| Crystal | Space group | System | Theory | Remark | Result | measured |
|---|---|---|---|---|---|---|
| C2H4N2S2 | P21/c | - | PBEsol+D3(BJ) | - | calculated direct gap Eg,dir 2.167 eV | - |
| Mg6Pd8SbAs | P2/m | +1% biaxial strain in the (001) plane | PBEsol | - | average DOS within approximately ±0.4 eV of the Fermi level 0.347 states/eV per atom; ΔE vs. the undeformed cell 2.125 meV/atom; average of the two in-plane principal stresses (tension taken as positive) 2.137 GPa | - |
| BeCd3S4 | P-43m | - | PBEsol | - | volume per atom 21.6 Å^3/atom | - |
| RuAlCo | #25 | - | PET-OMat-S (machine-learned potential) | not the ground state | arithmetic mean of the Voigt and Reuss shear moduli 111.9 GPa; VRH Young's modulus 282.8 GPa; ν (Hill average) 0.264; vL (polycrystal) 6.480 km s⁻¹; polycrystalline shear wave velocity 3.670 km s⁻¹; elastic Debye temperature θD 524.0 K | - |
| Sc4AsSe3 | #139 | - | HSE06 | without LO-TO splitting | maximum zone-center phonon frequency (no LO-TO splitting) 276 cm⁻¹ | - |
| LaRuPbSi | P21/m | +2% uniaxial strain along [010], other dimensions held | r2SCAN | - | average nearest-neighbor distance ⟨dNN⟩ 2.639 Å; shortest Si nearest-neighbour distance 2.377 Å; distance from Si to its farthest first-shell neighbor 2.767 Å | - |
| Nb2AlN | P63/mmc | +1.2% biaxial strain in the (10-10) plane | PBEsol | - | volume per atom 13.9 Å^3/atom | - |
| C28H30O2S2 | #2 | under 1.5 GPa pressure | HSE06+D3(BJ) | - | frequency of the lowest Γ-point optical mode (negative values denote imaginary frequencies) 45.16 cm⁻¹ | - |
| HgMn3Se3Te | #156 | ferromagnetic (11-20) sheets with alternating magnetization | PBEsol | - | net magnetization 0.00 μB per atom | - |
| KScIn2Br6 | #146 | under 3 GPa pressure | PBEsol | - | volumetric mass density 4.562 g cm⁻³; average nearest-neighbor distance ⟨dNN⟩ 2.746 Å; shortest Sc nearest-neighbour distance 2.582 Å; distance from Sc to its farthest first-shell neighbor 2.582 Å; volume strain εV -16.44 % | - |
| C10H12N2 | #14 | under 1 GPa pressure | r2SCAN+rVV10 | - | hole effective mass (harmonic mean over directions) 1.637 m0 | - |
| AgAuSn | #216 | - | WC | - | volume per atom 21.9 Å^3/atom | - |
| Hf3TiS4Se4 | #164 | - | rev-vdW-DF2 | - | formation energy -1.48 eV/atom | - |
| Sc2Zr3Co2 | #12 | under 6 GPa pressure | r2SCAN | - | length of lattice vector a 10.87 Å; lattice constant b 3.269 Å; unit-cell edge length c 7.974 Å; volumetric mass density 6.177 g cm⁻³; average nearest-neighbor distance ⟨dNN⟩ 2.563 Å; shortest Zr nearest-neighbour distance 2.517 Å | - |
| Ce2Pt4ZnSn3 | #115 | - | HSE06 | - | average DOS within approximately ±0.2 eV of the Fermi level 0.401 states/eV per atom; degree of spin polarisation around EF -1.26 %; maximum spin magnetic moment on a single atom 0.994 μ_B | - |
| K2CaPbI6 | Fm-3m | - | PBEsol+D3(BJ) | doubtful | hole effective mass (harmonic mean over directions) 1.087 m0 | - |
| TaTi2S2Se4 | #8 | -1% equibiaxial strain in (001) | HSE06+D3(BJ) | - | average DOS within approximately ±0.2 eV of the Fermi level 0.324 states/eV per atom | - |
| cubic perovskite strontium ferrate(IV) | #221 | ↑↑↓ | HSE12s | - | net magnetization 0.27 μB per atom | SrFeO3 (Pm-3m): saturation moment per atom 0.7 μB (in a saturating field, 4 K, pulsed-field magnetization along [111]) |
| PtNi5Si6 | #25 | - | r2SCAN | - | formation energy -0.42 eV/atom | - |
| CaBiSe2Br | #12 | -1.5% equibiaxial strain in (001) | r2SCAN | - | volume per atom 30.1 Å^3/atom | - |
| MgNiPI | #25 | - | PBEsol | - | formation energy -0.26 eV/atom | - |
| Ni3HgAlGa | Pmmm | +1% biaxial strain in the (001) plane | vdW-DF3-opt1 | - | average DOS within approximately ±0.4 eV of the Fermi level 0.474 states/eV per atom | - |
| CrGaF6 | #148 | with the lattice vectors of CrAlF6 | RS-DDH | - | maximum spin magnetic moment on a single atom 2.857 μ_B | - |
| Co3Cu3Sn2 | #47 | [010] axis strained uniaxially by -1% | PBEsol | - | distance from Sn to its farthest first-shell neighbor 2.657 Å; mean transverse normal strain 0.365 % | - |
| ScAlSi2 | P-3m1 | on the lattice of LaAlSi2 | PBEsol+SOC | doubtful | average DOS within approximately ±0.2 eV of the Fermi level 0.386 states/eV per atom | - |
| CoNi2Ge4 | #166 | - | PET-OMat-S (machine-learned potential) | without LO-TO splitting | maximum zone-center phonon frequency (no LO-TO splitting) 278 cm⁻¹ | - |
| C6H2F4O2 | #14 | under biaxial strain of +3% in the (010) plane, other dimensions fixed | rVV10 | without LO-TO splitting | maximum zone-center phonon frequency (no LO-TO splitting) 3349 cm⁻¹ | - |
| Hf2Sn | #194 | - | SevenNet-0 (machine-learned potential) | - | frequency of the lowest Γ-point optical mode (negative values denote imaginary frequencies) 25.09 cm⁻¹ | - |
| Rb4ZrTiAs4 | I222 | on the lattice of Rb4ZrTiSb4 | HSE06 | - | average nearest-neighbor distance ⟨dNN⟩ 3.039 Å; ⟨dNN⟩ (As site, 2-fold coordination) 2.583 Å | - |
| Ti5Ge3O | P63/mcm | - | N12 | - | average DOS within approximately ±0.4 eV of the Fermi level 0.588 states/eV per atom | - |
| Ti2Pt2InSb | I-42d | +1.2% biaxial strain in the (001) plane | MACE-MPA-0 (machine-learned potential) | - | ΔE vs. the undeformed cell 2.973 meV/atom; average of the two in-plane principal stresses (tension taken as positive) 1.960 GPa | - |
| Rb2KAu3Bi2 | R-3m | +4.5% shear strain between [0001] and [11-20] | PBEsol | - | effective mass of electrons 0.24 m0 | - |